PET-OMat-S (machine-learned potential) gives tetragonal Ti2NbN3 (space group I4/mmm) a mean atomic volume of 10.2 Å³ per atom.

PET-OMAD-S (machine-learned potential) gives Al3Ag (space group Pm-3m) a mean atomic volume of 16.3 Å³ per atom.

GGA-PBE predicts that tetragonal Hf2ZrTiO8 (space group I-42m) has a mean atomic volume of 11.2 Å³ per atom.

SevenNet-l3i5 (machine-learned potential) predicts that rutile RuO2 has a mean atomic volume of 10.8 Å³ per atom. Experiment gives it a volume of 10.45 Å³/atom (diffraction).

rigid-ion Morse (force field) gives monoclinic ZrO2 a mean atomic volume of 11.8 Å³ per atom. Experiment gives it a volume of 11.88 Å³/atom (diffraction).

DFT-LDA gives cubic ordered Sn0.125Si0.375Ge0.5 (space group P-43m) a mean atomic volume of 22.1 Å³ per atom.

r²SCAN+D3(BJ)-ATM predicts that trigonal ordered Cd0.5Zn0.5O (space group P3m1) has a mean atomic volume of 13.8 Å³ per atom.

GGA-PBEsol predicts that LiAsSe2 (space group C2/m) has a mean atomic volume of 20.5 Å³ per atom. When LiAsSe2 (Cc) is measured, the volume is 21.74 Å³/atom (100 K, diffraction).

GGA-PBE gives hexagonal ScRuP (space group P-62m) a mean atomic volume of 15.0 Å³ per atom.

GGA-PBEsol predicts that rhombohedral W2Co3Ir (space group R-3m) has a mean atomic volume of 12.5 Å³ per atom.

PBE+D3(BJ) gives orthorhombic ordered In0.75Ga0.25P (space group Amm2) a mean atomic volume of 24.2 Å³ per atom.

GGA-PBE gives Ru a mean atomic volume of 13.7 Å³ per atom. Experiment gives it a volume of 13.57 Å³/atom (diffraction).

rigid-ion Morse (force field) gives monoclinic Al4GeO8 (space group C2/m) a mean atomic volume of 9.6 Å³ per atom.

revTPSS predicts that Rb2KNaS6 (space group Cm) has a mean atomic volume of 28.0 Å³ per atom.

r²SCAN gives SnGeO4 (space group Cmmm) a mean atomic volume of 10.7 Å³ per atom.

PET-OMat-S (machine-learned potential) predicts that monoclinic Mn3Fe2Pt3Ni4 (space group Pm) (remark: not the ground state) has a mean atomic volume of 12.0 Å³ per atom.

WC gives rhombohedral SnGe4STe4 (space group R3m) a mean atomic volume of 26.6 Å³ per atom.

GGA-PBEsol gives triclinic ScInGeSiO7 (space group P1) a mean atomic volume of 12.2 Å³ per atom.

GGA-PBE gives Ge a mean atomic volume of 24.2 Å³ per atom. Measurements on it find a volume of 22.64 Å³/atom (298 K, diffraction).

Stillinger-Weber (force field) gives Hg3ZnSe2S2 (space group Pm) a mean atomic volume of 25.2 Å³ per atom.

DFT-LDA gives monoclinic CaMg2As2 (space group C2/m) a mean atomic volume of 22.2 Å³ per atom. As measured, CaMg2As2 (P-3m1) has a volume of 23.26 Å³/atom (diffraction).

rigid-ion Morse (force field) gives cubic Ba2ZrSnO6 (space group Fm-3m) a mean atomic volume of 14.4 Å³ per atom.

GGA-PBEsol predicts that body-centered cubic Ta has a mean atomic volume of 17.7 Å³ per atom. When it is measured, the volume is 18.01 Å³/atom (diffraction).

GGA-PBE gives ferroelectric LiNbO3 (space group R3c) a mean atomic volume of 10.9 Å³ per atom. When it is measured, the volume is 10.62 Å³/atom (diffraction).